With DFT (PBE), we obtain for TiVO3 (R-3) (+1% equibiaxial strain in (11-20)) a lattice constant c of 14.20 Å, a density of 4.659 g/cm³, a mean distance to the nearest neighbour of 1.963 Å, a shortest distance from V to its first shell of neighbours of 2.064 Å, a longest distance from V to its first shell of neighbours of 2.082 Å and a strain normal to the (11-20) plane of -1.009 %.

Calculations on niggliite (PtSn) (under uniaxial strain of -3% in the [11-20] direction) with DFT (PBEsol) yield a lattice constant c of 5.455 Å, a density of 13.10 g/cm³, a mean distance to the nearest neighbour of 2.731 Å, a shortest distance from Sn to its first shell of neighbours of 2.734 Å, a longest distance from Sn to its first shell of neighbours of 2.739 Å and a mean transverse strain of 1.165 %. In the lab, unstrained PtSn (niggliite, P63/mmc) shows a = 4.111, c = 5.446 Å. In the lab, unstrained PtSn (niggliite, nickeline group, P63/mmc) shows a density of 13.18 g/cm³.

Calculations on CaHg2Sb2 (I4/mmm) with PBE+D3(BJ) (remark: doubtful) yield a lattice constant c of 16.25 Å.

Calculations on HfTa3NbC5 (I4mm) (+1.5% equibiaxial strain in (100)) with DFT (PBEsol) yield a lattice constant c of 22.68 Å, a density of 12.70 g/cm³, a mean distance to the nearest neighbour of 2.240 Å, a shortest distance from Ta to its first shell of neighbours of 2.230 Å, a longest distance from Ta to its first shell of neighbours of 2.265 Å and a strain normal to the (100) plane of -0.869 %.

With DFT (PBE), we obtain for TaVN2 (P-6m2) (+1.2% biaxial strain in the (10-10) plane) a lattice constant c of 5.611 Å, a density of 10.73 g/cm³, a mean distance to the nearest neighbour of 2.140 Å, a shortest distance from Ta to its first shell of neighbours of 2.215 Å, a longest distance from Ta to its first shell of neighbours of 2.229 Å and a strain normal to the (10-10) plane of -0.612 %.

With DFT (PBEsol), we obtain for TiTaC2 (P4/mmm) (under uniaxial strain of +2% in the [100] direction) a lattice constant c of 4.360 Å, a density of 9.903 g/cm³, a mean distance to the nearest neighbour of 2.180 Å, a shortest distance from Ta to its first shell of neighbours of 2.180 Å, a longest distance from Ta to its first shell of neighbours of 2.205 Å and a mean transverse strain of -0.440 %.

Calculations on Fe5NiO8 (R-3m) (+0.75% equibiaxial strain in (10-10)) with DFT (PBE) (remark: not the ground state; doubtful) yield a lattice constant c of 14.52 Å.

Calculations on BaCu2S2 (I4/mmm) (under uniaxial strain of +1% in the [100] direction) with DFT (PBEsol) yield a lattice constant c of 12.36 Å, a density of 5.933 g/cm³, a mean distance to the nearest neighbour of 2.534 Å, a shortest distance from S to its first shell of neighbours of 2.361 Å, a longest distance from S to its first shell of neighbours of 2.372 Å and a mean transverse strain of -0.231 %. Experimentally, BaCu2S2 (I4/mmm) has a = 3.907, c = 12.648 Å (film, grazing-incidence X-ray diffraction).

Calculations on Sr3Ti2SnO9 (P4/mmm) (under uniaxial strain of +2.4% in the [100] direction) with DFT (PBE) yield a lattice constant c of 11.91 Å, a density of 5.301 g/cm³, a mean distance to the nearest neighbour of 2.140 Å, a shortest distance from O to its first shell of neighbours of 1.931 Å, a longest distance from O to its first shell of neighbours of 2.080 Å and a mean transverse strain of -0.533 %.

Calculations on HfNbCN (R3m) with DFT (PBEsol) (remark: doubtful) yield a lattice constant c of 15.59 Å and a mean distance from the Hf site to its 6 nearest neighbours of 2.256 Å.

With DFT (PBEsol), we obtain for Cd5S2Se2Te (I-4m2) (+0.75% biaxial strain in the (100) plane) a lattice constant c of 30.41 Å, a density of 5.383 g/cm³, a mean distance to the nearest neighbour of 2.605 Å, a shortest distance from S to its first shell of neighbours of 2.555 Å, a longest distance from S to its first shell of neighbours of 2.565 Å and a strain normal to the (100) plane of -0.730 %.

Calculations on V3S4 (P63/m) (under uniaxial strain of +1.6% in the [11-20] direction) with r2SCAN meta-GGA yield a lattice constant c of 3.234 Å, a density of 4.003 g/cm³, a mean distance to the nearest neighbour of 2.333 Å, a shortest distance from S to its first shell of neighbours of 2.314 Å, a longest distance from S to its first shell of neighbours of 2.571 Å and a mean transverse strain of -0.396 %. As measured, unstrained V3S4 (P63/m) has a = 9.118, c = 3.304 Å (295 K, diffraction).